First-principles data

PBE+U predicts that Cr2MnSbO6 in R3 has a total magnetic moment per atom of 1.00 Bohr magnetons per atom.

r2SCAN gives Cs2MnSnTe4 in Fddd (under uniaxial strain of +3.6% in the [010] direction) a total magnetic moment per atom of 0.62 Bohr magnetons per atom.

PBE gives BeZnS2 in R-3m a crystallographic density D_x of 3.977 g/cm^3, an average nearest-neighbour interatomic distance of 2.397 Å, an a-axis length of 3.430 Å, a lattice parameter c of 17.03 Å and a mean distance between the beryllium site and the 6 closest atoms of 2.355 Å.

RPBE+D3 gives KNaH2 in P4/mmm (+1.5% shear strain between [110] and [001]) (remark: without LO-TO splitting) an ω_max(Γ) of 760 cm⁻¹.

r2SCAN predicts that SnSiO4 in P21 (remark: doubtful) has a harmonic mean of the directional hole effective masses of 4.870 m₀.

PBE gives BaSrHf2O6 in Fm-3m a volume of 14.6 Å³ per atom.

Stillinger-Weber (force field) gives Hg5SeTe4 in Imm2 a lowest Γ-point phonon frequency excluding acoustic modes (imaginary reported as negative) of 32.28 cm⁻¹.

optB86b-vdW gives CdSn2ZnO4 in P4mm (P = 2 GPa) a calculated smallest valence-to-conduction band gap at the same k-point of 1.241 eV.

AM05 predicts that YGaAl2N4 in Cm (remark: doubtful: it includes the strain energy of another functional's geometry) has an E_form of -1.16 eV/atom.

In experiments on unstrained SiO2 (P42/mnm), the optical gap is 8.75 eV (single crystal, 290 K, optical absorption threshold). HSE06@PBE gives alpha-quartz SiO2 in P3221 (+3.6% biaxial strain in the (0001) plane, other dimensions held) a calculated smallest valence-to-conduction band gap at the same k-point of 7.786 eV.

HSE06@PBE predicts that SnSi5Ge6 in C2 (under uniaxial strain of +2% in the [010] direction) has a calculated smallest valence-to-conduction band gap at the same k-point of 0.955 eV.

WC predicts that HgZn3S2Se2 in P3m1 has a calculated smallest valence-to-conduction band gap at the same k-point of 0.685 eV.

PBE predicts that LuTaO4 (lutetium tantalate) in P-4m2 has a harmonic mean of the directional hole effective masses of 1.443 m₀.

PBE predicts that Zn2SnGeN4 in Pc (P = 5 GPa) has an a-axis length of 5.339 Å, a unit-cell edge length b of 5.654 Å, a lattice parameter c of 8.458 Å, a crystallographic density D_x of 6.337 g/cm^3, an average nearest-neighbour interatomic distance of 1.934 Å and a minimum distance from Ge to its nearest neighbors of 1.867 Å.

PET-OMat-S (machine-learned potential) predicts that Sc3AlN4 in R-3m has a bulk modulus of 202 GPa.

PBEsol+U gives macedonite (lead titanate) (ε_biax = +2.4% in the (001) plane) a strain energy E_s of 10.55 meV per atom and an avg. in-plane stress (+ = tension) of 5.836 GPa.